Calculated properties

| crystal | symmetry | experiment | theory | remark | result |
|---|---|---|---|---|---|
| RbOH | Cmc21 | - | DFT-HSE06 | - | magnetic moment 0.00 μB per atom |
| vacancy-ordered double perovskite cesium hexaiodotellurate | - | - | HSE06 under pressure (with r2SCAN+rVV10's cells and pressures) | - | least direct HSE06 gap's slope with the logarithm of the volume 1.51 eV |
| Lu3UN4 | #139 | - | DFT-r2SCAN | - | bulk modulus 180 GPa |
| Gd6PdZn3 | #71 | - | DFT-r2SCAN | - | density 8.03 g/cm³; energy above competing phases 52 meV/atom; cohesive energy 3.60 eV/atom; states at Fermi level 0.94 per eV per atom |
| Na3ThCl7 | P63mc | - | r2SCAN+rVV10 | - | volume 25.0 Å³ per atom |
| TlFeS2 | Ima2 | TlFeS2 (raguinite): density 6.33 g/cm³ (from X-ray cell) | DFT-r2SCAN | - | density 5.44 g/cm³; energy above competing phases 25 meV/atom; cohesive energy 3.72 eV/atom |
| Er2Au | #62 | - | DFT-r2SCAN | - | density 11.73 g/cm³; states at Fermi level 0.78 per eV per atom |
| Ba2CeSbO6 | C2/m | - | DFT-r2SCAN | - | density 6.60 g/cm³; energy above competing phases 7 meV/atom; cohesive energy 5.63 eV/atom |
| Pr2Mn2O3Se2 | #139 | - | DFT-r2SCAN | - | density 6.21 g/cm³; energy above competing phases -2 meV/atom |
| Lu13Ni5 | Immm | - | DFT-r2SCAN | - | computed band gap 0.00 eV |
| ordered BeSe0.5S0.5 | #122 | - | r2SCAN+rVV10 | - | computed band gap 3.20 eV |
| Cs2NaCrF6 | Fm-3m | Cs2NaCrF6 (R-3m): volume 16.88 Å³/atom (diffraction) | r2SCAN+U | - | volume 16.4 Å³ per atom |
| CsNbN2 | I-42d | - | r2SCAN+rVV10 | - | volume 20.8 Å³ per atom |
| ErReSi3 | #194 | - | DFT-r2SCAN | 4f moments left out | magnetic moment 0.00 μB per atom |
| BaGdCuTe3 | Cmcm | - | DFT-r2SCAN | - | largest atomic moment 7.02 μB; magnetisation 0.00 T; lead of parallel spins over the best other order -1 meV per magnetic atom |
| MnNi3C | #221 | - | DFT-PBE | - | largest atomic moment 4.00 μB; magnetisation 1.15 T; size of the spin polarisation at Fermi level 75 %; lead of parallel spins over the best other order 32 meV per magnetic atom |
| KTiF5 | I212121 | - | DFT-PBEsol | - | magnetic moment 0.00 μB per atom |
| KAg2SbS4 | #121 | - | HSEsol | - | formation energy -0.46 eV per atom |
| β-bismuth monoiodide | - | - | r2SCAN+rVV10 | - | density 6.95 g/cm³; energy above competing phases 13 meV/atom; cohesive energy 2.33 eV/atom |
| BaAuTeF | P42/ncm | - | r2SCAN+rVV10 | - | volume 25.9 Å³ per atom |
| perovskite KVF3 | Pm-3m | - | r2SCAN+U | - | computed band gap 2.79 eV |
| EuFe4Al8 | #139 | - | DFT-r2SCAN | - | volume 14.9 Å³ per atom |
| NbTeCl | #62 | - | HSEsol | - | computed band gap 0.00 eV |
| Y2Be2O5 | #2 | - | DFT-r2SCAN | - | volume 12.5 Å³ per atom |
| NaNi2F6 | #193 | - | r2SCAN+rVV10 | - | largest atomic moment 1.98 μB; magnetisation 0.53 T |
| platinum(IV) sulfide | #61 | PtS2 (hexagonal, P-3m1): density 7.85 g/cm³ (298 K) | r2SCAN+D4 | - | density 7.10 g/cm³ |
| Li2MnTeSe | #24 | - | DFT-r2SCAN | - | largest altermagnetic splitting 0.30 eV; mean altermagnetic splitting 0.082 eV; lead of the best altermagnetic order over the best other 14.5 meV per magnetic atom |
| BaNiO3-type barium titanium sulfide | - | - | DFT-r2SCAN | - | magnetic moment 0.00 μB per atom |
| silver chromium diselenide | #160 | volume 20.66 Å³/atom (4 K, diffraction) | DFT-PBE | - | volume 21.4 Å³ per atom |
| ZrMnAl2 | #123 | - | DFT-r2SCAN | - | density 5.02 g/cm³; cohesive energy 4.39 eV/atom; states at Fermi level 0.62 per eV per atom |
| CdFeMo2O8 | P2 | - | DFT-r2SCAN | - | density 5.81 g/cm³; energy above competing phases 39 meV/atom; cohesive energy 5.21 eV/atom |
| gallium oxyhydroxide | #8 | GaO(OH) (α, orthorhombic, Pnma): optical gap 5.27 eV (direct allowed, sol-gel film on quartz annealed at 300 C, UV-VIS absorption) | DFT-r2SCAN | - | computed band gap 4.18 eV |